First-principles data

With B3LYP, we obtain for wolframite-type ScNbO4 [P2/c] a calculated E_gap of 5.4 eV. Experiment gives it a band gap of 4.8 eV (monoclinic wolframite-type, powder, UV-vis diffuse reflectance).
Calculations on Hf4MnCu [P4/mmm] (+0.5% strain applied along the [100] axis) with PBEsol+DMFT yield a calculated E_gap of 0.0 eV.
Calculations on HfZrTi2As2 [Cmmm] with HSE06 yield a calculated E_gap of 0.0 eV.
With HSE06, we obtain for Ti5Cu3Co2 [P3m1] a calculated E_gap of 0.0 eV.
Calculations on In4AlP3As2 [I-4m2] with r2SCAN yield a calculated E_gap of 1.1 eV.
Calculations on Sr4GeSeI2 [P2/m] with HSE06 yield a calculated E_gap of 0.7 eV.
With HSE06, we obtain for Lu3Ru2Zn4 [C2/m] a calculated E_gap of 0.0 eV.
Calculations on scandium(III) oxide [P63/mmc] with PBEsol+SOC yield a calculated E_gap of 3.0 eV. In the lab, Sc2O3 (Ia-3) shows a band gap of 6.0 eV (approximate).